Within r2SCAN, Sc3InN4 (P63/mmc) is found to have a calculated band gap of 1.58 eV.
Within r2SCAN+rVV10, LaLuTe3 (#62) is found to have a formation energy of -1.72 eV per atom.
Rb3UTe4 (#13) was studied in r2SCAN+rVV10, where its largest atomic moment equals 1.71 μB, its magnetisation equals 0.00 T and its lead of parallel spins over the best other order equals -24 meV per magnetic atom.
AgPdNbO4 (Ama2) was studied in r2SCAN, where its density equals 6.91 g/cm³, its energy above competing phases equals 62 meV/atom and its cohesive energy equals 5.14 eV/atom.
Within r2SCAN+U+rVV10, TiAsO3 (C2) is found to have a volume of 13.6 Å³ per atom.
orthorhombic silver indium disulfide was studied in a photovoltaic cell's simulation (drift-diffusion, with HSE06's gap and AMSET on r2SCAN's bands), where its cell efficiency under the laser at 405 nm equals 34.2 %, its fill factor under the laser at 405 nm equals 85 %, its short-circuit current per watt under the laser at 405 nm equals 320 mA/W and its open-circuit voltage under the laser at 405 nm equals 1.25 V.
Within r2SCAN+rVV10, Zn2TiTe4 (#164) (remark: the magnetic order is undecided) is found to have a largest atomic moment of 0.57 μB, a magnetisation of 0.00 T, a size of the spin polarisation at Fermi level of 0.00 % and a lead of parallel spins over the best other order of 0.0 meV per magnetic atom.
Within r2SCAN+U, SrMn(CO3)2 (#149) is found to have a volume of 12.3 Å³ per atom.
Within the RPA on the volume (on r2SCAN's orbitals), K3Ni3GeTa3O17 (P3m1) is found to have a volume by the RPA of 11.03 Å³ per atom.
Within SCAN, K4(OCN)Br3 (#62) is found to have a formation energy of -1.60 eV per atom.
Within r2SCAN+rVV10, Hf(CO3)2 (P-1) is found to have a volume of 10.9 Å³ per atom.
dialuminium titanium pentaoxide (#15) was studied in r2SCAN, where its formation energy equals -3.26 eV per atom. As measured, Al2TiO5 (Cmcm) has a formation enthalpy of -2607 kJ/mol (298 K).
Within r2SCAN, Fe2Ni3Si3 (#63) is found to have a largest atomic moment of 2.34 μB, a magnetisation of 0.00 T, a size of the spin polarisation at Fermi level of 0.00 % and a lead of parallel spins over the best other order of -55 meV per magnetic atom.
Cu2Ru2O5 (#1) was studied in r2SCAN, where its volume equals 10.7 Å³ per atom.
SrCa2Fe2O5Cl2 (#139) was studied in r2SCAN, where its density equals 4.10 g/cm³, its energy above competing phases equals -2 meV/atom and its cohesive energy equals 5.21 eV/atom.
calcium metavanadate (#64) was studied in HSE06 (remark: relaxed again to a b axis 7% longer than its try's), where its bulk modulus in HSE06 equals 67 GPa, its shear modulus in HSE06 equals 28 GPa and its Young's modulus in HSE06 equals 73 GPa. As measured, CaV2O6 (C2/m) has a bulk modulus of 49.1 GPa (powder, high-pressure synchrotron X-ray diffraction).